Calculated properties

When HgSb2SeSCl2 [Cm, #8] (+2% biaxial strain in the (100) plane) is calculated with GW (G0W0@HSE06), the calculated minimum direct band gap is 2.538 eV.
When CuNbO3 [R-3, #148] is calculated with PBEsol, the calculated minimum direct band gap is 1.186 eV. When CuNbO3 (C2/m) is measured, the smallest direct gap is 2.09 eV (powder, diffuse reflectance).